## Na2MgSiS4 in I-4
DFT-r2SCAN results
remark: without LO-TO splitting
ω_max(Γ): 517 cm^-1

## TeO2 in P-421m
DFT-r2SCAN results
remark: without LO-TO splitting
ω_max(Γ): 790 cm^-1
measured: TeO2 (P43212): highest zone-centre phonon = 786 cm⁻¹ (single crystal, 85 K, Raman scattering)

## Hg2Sn3S8 in C2/m
r²SCAN+rVV10 results
remark: without LO-TO splitting
ω_max(Γ): 353 cm^-1

## orthorhombic NaBF4 in Pmn21, #31
DFT-r2SCAN results
remark: without LO-TO splitting
ω_max(Γ): 1091 cm^-1

## orthorhombic Bi2CsClF6 in Imm2, #44
r²SCAN+rVV10 results
remark: without LO-TO splitting
ω_max(Γ): 452 cm^-1

## orthorhombic NaOH in Imm2, #44
DFT-r2SCAN results
remark: without LO-TO splitting
ω_max(Γ): 3735 cm^-1

## monoclinic WGaCs3O6 in P2, #3
DFT-r2SCAN results
remark: without LO-TO splitting
ω_max(Γ): 940 cm^-1

## orthorhombic AlNaSiO4 in Pna21, #33
r²SCAN+rVV10 results
remark: without LO-TO splitting
ω_max(Γ): 1090 cm^-1

## orthorhombic RbCsO2 in Pmmn, #59
DFT-r2SCAN results
remark: without LO-TO splitting
ω_max(Γ): 823 cm^-1

## orthorhombic La2SiO4Se in Pbcm, #57
DFT-HSE06 results
remark: without LO-TO splitting
ω_max(Γ): 958 cm^-1

## rhombohedral La3O2NSe in R3m, #160
DFT-r2SCAN results
remark: without LO-TO splitting
ω_max(Γ): 463 cm^-1

## Nd2W2O7(TeO3)2 in P-1
DFT-r2SCAN results
remark: without LO-TO splitting
ω_max(Γ): 946 cm^-1

## perite BiPbO2Cl
DFT-r2SCAN results
remark: without LO-TO splitting
ω_max(Γ): 540 cm^-1

## CaMgN2H2 in P3m1
DFT-r2SCAN results
remark: without LO-TO splitting
ω_max(Γ): 3423 cm^-1

## orthorhombic TaO2I in Cmcm, #63
r²SCAN+rVV10 results
remark: without LO-TO splitting
ω_max(Γ): 799 cm^-1

## LaIO4 in Pc
r²SCAN+D4 results
remark: without LO-TO splitting
ω_max(Γ): 811 cm^-1